{"formula": "cubic chromium iridium germanide (CrIr2Ge)", "sg": "Fm-3m, No. 225", "xc": "PET-OMat-S (machine-learned potential)", "cell volume per atom [Å³ per atom]": 14.4}
{"formula": "rhombohedral Bi4O3Te3", "sg": "R3m, No. 160", "xc": "rev-vdW-DF2", "cell volume per atom [Å³ per atom]": 24.3}
{"formula": "C12H12O4", "sg": "C2/m", "xc": "HSE06+D3(BJ)", "min. optical phonon freq. at Γ (imag. as negative) [cm-1]": 24.47}
{"formula": "2H-niobium(IV) selenide", "sg": "P6_3/mmc, No. 194", "case": "-1% axial strain in the [11-20] direction", "xc": "r2SCAN+D3(BJ)", "mean strain normal to the load axis [%]": 0.231}
{"formula": "tetragonal iron nickel germanide (FeNi6Ge)", "sg": "P4/mmm, No. 123", "case": "+1.6% axial strain in the [001] direction", "xc": "PBEsol+DMFT", "max. long-lived d moment (PM state) [μB]": 2.574, "max. d-shell μ_inst [μB]": 2.787}
{"formula": "YInOTe2", "sg": "P4/nmm", "case": "on the lattice of YInOSe2", "xc": "MACE-MPA-0 (machine-learned potential)", "compression modulus [GPa]": 31}
{"formula": "orthorhombic scandium hafnium gold silicide (ScHfAu4Si2)", "sg": "Amm2, No. 38", "case": "(001)-plane biaxial strain: -2.4%", "xc": "r2SCAN-L", "theoretical bandgap energy [eV]": 0.00}
{"formula": "LiRu2P", "sg": "Cmcm", "xc": "OFR2", "remark": "doubtful: it includes the strain energy of another functional's geometry", "enthalpy of formation [eV atom⁻¹]": -0.33}
{"formula": "SrPtBr6", "sg": "R-3m", "xc": "HSE06+D3", "theoretical lowest direct bandgap [eV]": 2.149, "directionally averaged hole effective mass (harmonic mean) [m₀]": 2.075}
{"formula": "tetragonal intermetallic MnPt7", "sg": "I4/mmm, No. 139", "case": "at the lattice parameters of TiPt7", "xc": "r2SCAN", "density of states N(E) averaged over approximately EF ± 0.2 eV [states/eV per atom]": 0.941, "spin polarisation near the Fermi level [%]": 18.89, "max. atomic spin moment ms [μB]": 4.066}
{"formula": "BaAg2GeS3Se", "sg": "P21", "xc": "PET-OMat-S (machine-learned potential)", "compression modulus [GPa]": 33}
{"formula": "MnAu6Ag2", "sg": "C2/m", "case": "-1.2% biaxial strain in the (100) plane", "xc": "PET-OMat-S (machine-learned potential)", "E(ε) − E(0) [meV/atom]": 2.024, "average of the two in-plane principal stresses (tension taken as positive) [GPa]": -1.524}
{"formula": "tetragonal intermetallic Hf5Cd4Al", "sg": "P4/mmm, No. 123", "case": "ε_biax = +1.5% in the (001) plane, all other strains zero", "xc": "r2SCAN+SOC", "theoretical bandgap energy [eV]": 0.00}
{"formula": "SrWF6", "sg": "R-3m", "xc": "PBEsol", "min. optical phonon freq. at Γ (imag. as negative) [cm-1]": -50.69}
{"formula": "orthorhombic caesium lead bromide", "sg": "Pnma, No. 62", "xc": "r2SCAN-L", "cell volume per atom [Å³ per atom]": 37.9, "observed": "volume = 39.83 Å³/atom (diffraction)"}
{"formula": "monoclinic ordered Cd0.25Zn0.75O", "sg": "Cm, No. 8", "xc": "PBEsol", "remark": "doubtful: the gap is so narrow that the bands may be inverted", "directionally averaged hole effective mass (harmonic mean) [m₀]": 0.208}